First-principles data

CuAg [P-6m2] by PET-OMAD-S (machine-learned potential) → volume per atom 14.2 Å3/atom
trigonal TaGeAs [P3₂12, trigonal] by HSE12s → shear sound speed (polycrystalline) 2.788 km s⁻¹, ΘD (elastic) 365.4 K
Hf3Rh2Cu [P4/mmm], on the lattice of Hf3Co2Cu by PBEsol → DOS near EF (about ±0.2 eV) 0.769 states/eV per atom
tetragonal TaMo₂ [P4/nmm, tetragonal] by PBEsol → formation enthalpy -0.10 eV per atom
Ti2CoIr2CuGa2 [P-4m2] by PBEsol → DOS near EF (about ±0.2 eV) 0.581 states/eV per atom, spin polarization around the Fermi energy 32.07 %, Voigt–Reuss–Hill shear modulus 59.08 GPa, E_Hill 162.0 GPa, elastic stiffness coefficient c11 322.5 GPa, elastic stiffness coefficient c12 111.5 GPa
rhombohedral Sr₂PdCu [R3m, rhombohedral], -2% biaxial strain in the (11-20) plane by r2SCAN (remark: without LO-TO splitting) → ω_max(Γ) 199 cm^-1
rhombohedral Mg₆HgSe₃Te₄ [R3m, rhombohedral] by r2SCAN → computed direct gap Eg,dir 1.253 eV
monoclinic Mg₂Hg₄TeSSe₄ [C2/m, monoclinic] by PET-MAD-S 1.6 (machine-learned potential) → volume per atom 23.4 Å3/atom
tetragonal Sc₂RuPd [P4/mmm, tetragonal] by MACE-MPA-0 (machine-learned potential) → B0 128 GPa
RbKPdC2 [P3m1] by EV93 → computed bandgap energy 1.76 eV
tetragonal TaMoVCrC₂ [P4mm, tetragonal], -1% uniaxial strain along [110] by MS-PBEl → DOS near EF (about ±0.2 eV) 0.508 states/eV per atom, energy difference ΔE with respect to the unstrained lattice 2.279 meV atom⁻¹, uniaxial stress σ (positive in tension) -6.075 GPa
bismite (bismuth oxide), -0.8% biaxial strain in the (001) plane by CHGNet 0.3.0+D3(BJ) (machine-learned potential) (remark: doubtful: it relaxed to a cell whose proportions differ from the given one's by over 8%) → volume per atom 16.0 Å3/atom [measured: unstrained Bi2O3 (P21/c): volume 16.47 Å³/atom (diffraction)]